Simulation summary

PBE gives α-PbO2-type SnO2 a computed direct gap Eg,dir of 1.342 eV. In the lab, SnO2 (Pbcn) shows a band gap of 3.74 eV (film, optical transmission).

HSE06@PBE gives CuPt-ordered GaP0.5As0.5 a computed direct gap Eg,dir of 1.474 eV. When GaP0.5As0.5 (alloy, F-43m) is measured, the smallest direct gap is 2.04 eV (polycrystal, 1e+17 carriers per cm³, 300 K, electroreflectance).

HSE06@PBE gives MgZnGa4O8 (F-43m, cubic) ((110) biaxial strain, ε = +2.4%) a computed direct gap Eg,dir of 3.978 eV. When unstrained Zn0.5Mg0.5Ga2O4 (alloy, spinel, Fd-3m) is measured, the optical gap is 4.75 eV (single crystal, optical absorption).

r2SCAN predicts that CsNaTe (P4/nmm, tetragonal) (using the CsNaSe cell parameters) has a computed direct gap Eg,dir of 2.753 eV.

HSE06@PBE predicts that ordered Ge1.5Si1.5N4 (R3, rhombohedral) (-0.5% uniaxial strain parallel to [0001]) has a computed direct gap Eg,dir of 4.439 eV.

rSCAN predicts that TiGeO4 (F-43m) (at 6 GPa) has a computed direct gap Eg,dir of 5.362 eV.

HSEsol gives NaInSi2O6 (C2/c, monoclinic) a computed direct gap Eg,dir of 5.561 eV.

LDA predicts that MgPbS2 (Pmmn) has a computed direct gap Eg,dir of 1.485 eV.

HSE06@PBE predicts that InGa3Al2N6 (R3, rhombohedral) ((0001) in-plane biaxial strain of +3%, no out-of-plane cell relaxation) has a computed direct gap Eg,dir of 2.711 eV.

PBE gives Li6Se2ClI (P4/mmm, tetragonal) a computed direct gap Eg,dir of 3.534 eV.

WC predicts that CsKClI (R3m) (+2.25% shear strain between [1-100] and [0001]) has a computed direct gap Eg,dir of 3.786 eV.

PBEsol predicts that BaHfN2 (R3m, rhombohedral) (using the BaHfO2 cell parameters) has a computed direct gap Eg,dir of 2.219 eV. When unstrained BaHfN2 (P4/nmm) is measured, the smallest direct gap is 2.18 eV (298 K, diffuse reflectance).

HSEsol gives ordered Ga0.75Al0.25As (R3m, rhombohedral) a computed direct gap Eg,dir of 1.498 eV. As measured, Ga0.75Al0.25As (alloy, F-43m) has a band gap of 1.81 eV (film, 300 K, direct, reflectivity).

PBE0@PBE gives Re3S4Cl (P-1, triclinic) ((001) biaxial strain, ε = -3%) a computed direct gap Eg,dir of 2.364 eV.

HSE06 predicts that an ultrathin sheet of Ge2SbScSe5 (both in-plane lattice constants changed by -1%) has a computed direct gap Eg,dir of 0.962 eV.

HSE06@PBE gives BaPb2Zr3O9 (Amm2, orthorhombic) (uniaxially strained by +3% along [100], zero transverse strain) a computed direct gap Eg,dir of 4.405 eV.

HSE06@PBE gives Ca2SbTaO6 (I4/m, tetragonal) a computed direct gap Eg,dir of 2.517 eV.

HSE06@PBE predicts that ordered In0.5Ga0.5S (R3m, rhombohedral) has a computed direct gap Eg,dir of 1.649 eV.

PBE0 predicts that PbBrI (F-43m, cubic) (at p = 4 GPa) has a computed direct gap Eg,dir of 4.145 eV.

GLLB-SC predicts that alpha-cristobalite GeO2 (P41212, tetragonal) ((110) biaxial strain, ε = -1.6%) has a computed direct gap Eg,dir of 6.298 eV. In the lab, unstrained GeO2 (rutile, P42/mnm) shows a band gap of 4.68 eV (10 K, optical absorption).

PBE gives Ga3Nb3N8 (Pm, monoclinic) ((100) biaxial strain, ε = -1%) a computed direct gap Eg,dir of 1.986 eV.

HSE06@PBE predicts that LiBr (I4/mmm, tetragonal) (using the LiCl cell parameters) has a computed direct gap Eg,dir of 6.233 eV. In the lab, unstrained LiBr (Fm-3m) shows a band gap of 7.9 eV.

revPBE+D3(BJ) predicts that 27R-SiC has a computed direct gap Eg,dir of 3.233 eV. In experiments on SiC (3C, F-43m), the smallest direct gap is 6.0 eV (298 K).

HSE06@PBE gives cubic AlN (F-43m, cubic) a computed direct gap Eg,dir of 5.345 eV. Experimentally, AlN (F-43m) has a smallest direct gap of 5.93 eV (film, spectroscopic ellipsometry).